Simulation summary

According to HSE, TiRhCuGa in F-43m (+2.4% biaxial strain in the (111) plane) has a volume of 14.2 Å³/atom.
According to r2SCAN+rVV10, tetragonal Ba3SnO4 in I4/mmm, no. 139 has a volume of 19.5 Å³/atom.
At the optB88-vdW level, trigonal Li2BaCaSb2 in P-3m1, no. 164 shows a volume of 27.9 Å³/atom.
At the GGA-PBEsol level, monoclinic Mo3Pt in P2/m, no. 10 shows a volume of 15.2 Å³/atom. When Mo3Pt (Pm-3n) is measured, the volume is 15.50 Å³/atom (diffraction).
At the MACE-MPA-0 (machine-learned potential) level, tetragonal MnW5Si2 in P-4m2, no. 115 shows a volume of 14.5 Å³/atom.
At the r2SCAN+D3(BJ) level, rhombohedral Pd3TeS4Se in R3, no. 146 shows a volume of 18.7 Å³/atom.
According to r²SCAN, Nb8Ag in I4/mmm (+1% biaxial strain in the (001) plane) has a volume of 18.2 Å³/atom.
At the mBEEF level, hexagonal Ti4InSiN2 in P-6m2, no. 187 shows a volume of 13.2 Å³/atom.
At the GFN1-xTB (tight binding) level, In4P3As in P-43m shows a volume of 26.9 Å³/atom.
At the r²SCAN level, orthorhombic Ag8InSn3 in Imm2, no. 44 shows a volume of 19.5 Å³/atom.
According to HSE12, cubic Y6InBiO2 in Fm-3m, no. 225 has a volume of 21.7 Å³/atom.
According to HISS, orthorhombic VRh in Cmmm, no. 65 has a volume of 13.1 Å³/atom. In the lab, VRh (P4/mmm) shows a volume of 13.58 Å³/atom (diffraction).
According to HSE, tetragonal Hf2NbAg in P4/mmm, no. 123 has a volume of 20.1 Å³/atom.
According to TM, rhombohedral Y2In2Se in R-3m, no. 166 has a volume of 25.1 Å³/atom.
At the r2SCAN-L level, tetragonal Sc2AsN in P4/mmm, no. 123 shows a volume of 16.2 Å³/atom.
At the LDA level, orthorhombic ZrSe5 in Cmcm, no. 63 (-1.6% uniaxial strain along [001]) shows a volume of 24.7 Å³/atom.
According to r2SCAN+SOC, Ta4RhCu in Cmmm has a volume of 16.5 Å³/atom.
At the LAK level, orthorhombic Ru2PtNi in Cmmm, no. 65 (+2.4% biaxial strain in the (100) plane) shows a volume of 14.3 Å³/atom.
At the r²SCAN level, trigonal PbCdSnTe3 in P3m1, no. 156 shows a volume of 31.7 Å³/atom.
According to PET-MAD-S 1.6+D3(BJ) (machine-learned potential), Sc2InGaN4 in Cmmm (+2.4% biaxial strain in the (100) plane) has a volume of 11.5 Å³/atom.
At the SevenNet-l3i5 (machine-learned potential) level, cubic Cu2AlSi in Fm-3m, no. 225 shows a volume of 13.0 Å³/atom.
According to HSE, monoclinic BaAu2AgZn2 in C2/m, no. 12 has a volume of 22.6 Å³/atom.
According to rVV10, monoclinic Sb4O2S2TeSe in Cm, no. 8 has a volume of 24.9 Å³/atom.
At the r2SCAN+SOC level, tetragonal YZr2N3 in I4/mmm, no. 139 (+0.5% biaxial strain in the (001) plane) shows a volume of 12.9 Å³/atom.
According to r²SCAN, cubic Hf3TiRh4Sb4 in P-43m, no. 215 has a volume of 20.1 Å³/atom.
According to rev-vdW-DF2, CdI2-type nickel(IV) oxide (+0.75% uniaxial strain along [1-100]) has a volume of 9.9 Å³/atom.
According to TPSSh, zinc-blende SiGe (+2.4% biaxial strain in the (110) plane) has a volume of 21.8 Å³/atom.
At the HSE level, cubic aluminum orthoniobate in F-43m, no. 216 shows a volume of 23.4 Å³/atom.
According to LDA, TiRhAs in F-43m has a volume of 16.3 Å³/atom. When TiRhAs (Pnma) is measured, the volume is 14.88 Å³/atom (diffraction).
According to PET-OMAD-S (machine-learned potential), cubic MgHfPt2 in Fm-3m, no. 225 has a volume of 16.8 Å³/atom.
At the GGA-PBEsol level, rhombohedral Pb2Zn2SSe3 in R3m, no. 160 shows a volume of 27.6 Å³/atom.
At the MS1 level, rhombohedral tribarium dinitride in R-3c, no. 167 shows a volume of 26.4 Å³/atom.